Calculated properties

revPBE predicts that the (010) surface of delta-CsPbI3 (space group Pnma) (7.1 Å film) has an ionization energy of 5.67 eV. As measured, CsPbI3 (orthorhombic perovskite, Pnma) has an ionisation energy of 6.25 eV (film, UPS with fitted band onset).